{"compound": "B1 LaSb", "system": "biaxial ε_∥ = -2%, (001) plane", "method": "rSCAN", "density of states within about 0.2 eV of the Fermi energy [states/eV per atom]": 0.094}
{"compound": "CsCl-type AlPd", "method": "GGA-PBEsol", "ΔH_f [eV atom⁻¹]": -0.90, "experiment": "AlPd (phase not stated): formation enthalpy -180 kJ/mol"}
{"compound": "ordered Ta0.5Nb1.5CN", "space_group": "I4/mmm", "system": "biaxial ε_∥ = -1.5%, (001) plane", "method": "PET-OMat-S (machine-learned potential)", "strain energy E_s [meV/atom]": 11.67, "mean in-plane normal stress in the tension-positive convention [GPa]": -11.58}
{"compound": "willemite-II Si3N4", "system": "external pressure of 15 GPa", "method": "PET-MAD-S 1.6 (machine-learned potential)", "V/N [Å³ per atom]": 9.1, "experiment": "Si3N4 (P63/m) at ambient pressure: volume 10.40 Å³/atom (295 K, diffraction)"}
{"compound": "Rb2Mg8YLuSb8", "space_group": "C2/m", "system": "+1% biaxial strain in the (001) plane", "method": "GGA-PBEsol", "calculated direct band gap [eV]": 0.395}
{"compound": "nitratine (NaNO3)", "space_group": "R-3c", "method": "GGA-PBE", "remark": "without LO-TO splitting", "highest Γ-point phonon frequency [cm-1]": 1368, "experiment": "NaNO3 (R-3c): highest zone-centre phonon 1384 cm⁻¹ (powder, film, micro-Raman)"}
{"compound": "CsCdSb", "space_group": "P4/nmm", "method": "vdW-DF-cx", "ΔH_f [eV atom⁻¹]": -0.52}
{"compound": "AgInI2", "space_group": "I4/mcm", "system": "(110) plane strained biaxially by +2%, remaining dimensions unchanged", "method": "GGA-PBEsol", "remark": "doubtful", "orientationally averaged electronic relative permittivity ε_r,∞": 7.874, "n_∞ (orientational average)": 2.806}
{"compound": "InTlTe", "space_group": "Pnma", "system": "on the lattice of AgTlTe", "method": "GGA-PBEsol", "calculated bandgap energy [eV]": 0.00}
{"compound": "ordered GeS0.25Se0.75", "space_group": "Cm", "method": "rev-vdW-DF2", "density ρ [g/cm³]": 5.100, "nearest-neighbor distance averaged over all atoms [Å]": 2.523, "a-axis length [Å]": 8.695, "lattice constant b [Å]": 7.693, "unit-cell edge length c [Å]": 11.72, "lattice parameter β (conventional cell) [deg]": 111.7}
{"compound": "CoPdSi2", "space_group": "P21", "system": "+2.4% [100] uniaxial strain, lateral dimensions fixed", "method": "GGA-PBEsol", "nearest-neighbor distance averaged over all atoms [Å]": 2.394, "shortest Co–X distance (X in the first shell) [Å]": 2.358, "longest center-to-vertex distance in the Co coordination polyhedron [Å]": 2.905}
{"compound": "TiNb2N3", "space_group": "C2/m", "system": "C2/m ordering", "method": "GGA-PBE", "calculated bandgap energy [eV]": 0.00}
{"compound": "A15 Cr3Si", "method": "GGA-PBEsol", "remark": "doubtful: it includes the strain energy of another functional's geometry", "ΔH_f [eV atom⁻¹]": -0.39, "experiment": "formation enthalpy -140 kJ/mol, or -0.36 eV/atom (298 K)"}
{"compound": "goethite (HFeO2)", "space_group": "Pnma", "method": "WC", "maximum spin magnetic moment on a single atom [μ_B]": 3.616, "experiment": "ordered moment 3.8 μB (powder, for Fe, quoted from Bocquet and Kennedy)"}
{"compound": "HI", "space_group": "Cmc21", "method": "HSE06@PBE", "calculated direct band gap [eV]": 4.783}
{"compound": "ordered In0.5Ga0.5S0.5Se0.5", "space_group": "P-6m2", "system": "-3% [1-100] uniaxial strain, lateral dimensions fixed", "method": "rSCAN", "calculated direct band gap [eV]": 1.234}
{"compound": "SiO2", "space_group": "P6222", "method": "PBE0@PBE", "calculated bandgap energy [eV]": 8.21, "experiment": "SiO2 (phase not stated): band gap 9.0 eV (indirect)"}
{"compound": "RuAg", "space_group": "Cmmm", "system": "external pressure of 9 GPa", "method": "GGA-PBEsol", "density of states within about 0.2 eV of the Fermi energy [states/eV per atom]": 1.314, "average v_F [10⁵ m/s]": 3.691, "spin polarisation in the vicinity of the Fermi level [%]": 1.57, "maximum spin magnetic moment on a single atom [μ_B]": 0.329}
{"compound": "NbVN2", "space_group": "P3m1", "method": "GGA-PBEsol", "density of states within about 0.2 eV of the Fermi energy [states/eV per atom]": 0.531, "average v_F [10⁵ m/s]": 2.686}
{"compound": "KTi2TaO6", "space_group": "P4mm", "system": "external pressure of 15 GPa", "method": "HSE03", "remark": "not the ground state", "calculated bandgap energy [eV]": 0.00}
{"compound": "CoH", "space_group": "Fm-3m", "method": "MACE-MPA-0 (machine-learned potential)", "ΔH_f [eV atom⁻¹]": -0.04}
{"compound": "SnO", "space_group": "Cmce", "method": "rev-vdW-DF2", "orientationally averaged effective hole mass (harmonic average) [m_0]": 0.884}
{"compound": "CdI2-type HfS2", "system": "-2% [1-100] uniaxial strain", "method": "PBE+D3(BJ)", "average Poisson strain [%]": 0.339}
{"compound": "V2SiN2S2", "space_group": "P-6m2", "method": "GGA-PBE", "remark": "without LO-TO splitting", "highest Γ-point phonon frequency [cm-1]": 886}